formula; space group; case; functional; remark; result; experiment
Ag3VSSe3; No. 160; -; r2SCAN; -; mean atomic volume 28.5 Å³/atom; -
AsOF; No. 4; -; r2SCAN+D3(BJ); without LO-TO splitting; highest Γ-point phonon frequency 802 cm⁻¹; -
tetragonal diplatinum silicide; -; -1.2% equibiaxial strain in (100); MS1; -; mean atomic volume 15.0 Å³/atom; unstrained Pt2Si (I4/mmm): volume 15.49 Å³/atom (diffraction)
La3Y3Zn3AlTl2; No. 44; -; r2SCAN; -; density of electronic states g(E) within roughly 0.4 eV on either side of the Fermi level 0.695 states/eV per atom; -
Ge2BiSbTe5; No. 8; -; rev-vdW-DF2; -; enthalpy of formation -0.10 eV/atom; -
CdPb2S3; No. 71; +1.6% (001) biaxial strain, out-of-plane dimension fixed; evGW0@r2SCAN; -; calculated E_g (direct) 1.834 eV; -
27R-SiC; R3m; -3% uniaxial strain along [1-100]; r2SCAN; -; "strain energy per atom 14.90 meV per atom; applied uniaxial stress (σ > 0 for tension) -15.46 GPa"; -
LaFClI; No. 160; +0.75% equibiaxial strain in (0001); r2SCAN+D3(BJ); -; "strain energy per atom 1.200 meV per atom; average in-plane stress (σ_xx + σ_yy)/2 (tensile > 0) 0.916 GPa"; -
InGa3Sb3As; P3m1; -; PBEsol; without LO-TO splitting; highest Γ-point phonon frequency 239 cm⁻¹; -
Ti4Nb3MoN4; No. 107; -; SevenNet-l3i5 (machine-learned potential); doubtful: it relaxed to a cell whose proportions differ from the given one's by over 8%; "shear modulus (VRH average) 88.69 GPa; Young's modulus E in the Hill approximation 230.3 GPa; max. Γ phonon freq. (computed cell) 672.6 cm⁻¹; ΔE_mix vs. P4/nmm TiMoN and P4/nmm TiNbN 57.83 meV per atom; polycrystalline Poisson's ratio ν (Hill average) 0.298; polycrystalline longitudinal elastic wave velocity v_l 6.748 km/s"; -
La2NiCuGe2; No. 187; -; HSE06; -; density of electronic states g(E) within roughly 0.2 eV on either side of the Fermi level 0.360 states/eV per atom; -
VNi; No. 11; uniaxial strain ε = -1.6% along [010]; HSE12s; without LO-TO splitting; highest Γ-point phonon frequency 316 cm⁻¹; -